First-principles data

Crystal, Symmetry, System, experiment, Theory, Volume [Å³/atom]
tetragonal Cs1 La1 O6 Sn2, I-42m, -, -, PBEsol, 13.9
2H-silver gallium oxide, P63/mmc, -, "AgGaO2 (Pna21): volume = 13.59 Å³/atom (293 K, diffraction)", PBE+D4, 12.2
B31 nickel monosilicide, -, -, volume = 12.15 Å³/atom (diffraction), PET-OMat-S (machine-learned potential), 12.1
trigonal Ca1 Cd1 Fe5 Zn5, P3m1, -, -, PBEsol, 14.8
monoclinic B3 Cd4 O10 Sb1, Cm, -, -, PBE, 12.7
monoclinic ordered AlSe0.75S0.25, Cm, -, -, r2SCAN+D3(BJ), 24.1
orthorhombic Al4 Cu2 Ni1 Pt1, Pmmm, -3% biaxial strain parallel to (001), -, PET-OMat-S (machine-learned potential), 13.2
MnBr2, C2/m, -, -, rev-vdW-DF2, 26.2
cubic palladium monogermanide (PdGe), F-43m, -, PdGe (Pnma): volume = 15.75 Å³/atom (diffraction), PBE, 22.3
CuAu-I ordered InGaAs2, P-4m2, +3% uniaxial strain along [110], -, PBEsol, 25.6
orthorhombic Hg1 Pb1 Pt1, Imma, -, -, LDA, 21.3
rhombohedral antimony telluride (Sb2Te3), R-3m, uniaxially strained by +0.75% along [11-20], unstrained Sb2Te3 (R-3m): volume = 31.24 Å³/atom (diffraction), PET-OMAD-S+D3(BJ) (machine-learned potential), 29.7
trigonal Al2 As6 Ga3 In1, P31m, +0.8% biaxial strain parallel to (0001), -, GFN1-xTB (tight binding), 23.5
orthorhombic Ge1 Ni1 Zr1, Pnma, -, -, PBE, 15.8
InGaAlN3, Cm, -, -, PBE, 12.7
Rb2Cr2O7, C2/c, +3% uniaxial strain along [010], unstrained Rb2Cr2O7 (C2/c): volume = 17.69 Å³/atom (diffraction), PET-OMat-S (machine-learned potential), 20.1
rock-salt RbBr, Fm-3m, -, volume = 40.65 Å³/atom (diffraction), PET-MAD-S 1.6 (machine-learned potential), 41.7
monoclinic ordered Hf0.25Zr0.25Ti0.5Si, Pm, -, -, PBEsol, 15.8
monoclinic Cu2 Na2 O6 Te1, C2/m, uniaxially strained by +1.5% along [001], "unstrained Cu2 Na2 O6 Te1 (C2/m): volume = 12.23 Å³/atom (200 K, diffraction)", PBEsol, 12.5
MnCoSi, Pnma, -, volume = 12.34 Å³/atom (diffraction), PBEsol, 11.4
L12 LaPd3, -, -3% biaxial strain parallel to (001), unstrained LaPd3 (Pm-3m): volume = 18.89 Å³/atom (diffraction), r2SCAN, 18.0
monoclinic ordered Mg1.5Zn1.5Al2N4, C2, uniaxially strained by -1.5% along [010], -, PBEsol, 11.2
hexagonal niobium dioxide (NbO2), P63/mmc, -, NbO2 (I41/a): volume = 11.68 Å³/atom (diffraction), r2SCAN+D3(BJ)-ATM, 12.4
trigonal ordered TaWSe2.5Te1.5, P3m1, +1.5% biaxial strain parallel to (0001), -, rev-vdW-DF2, 23.6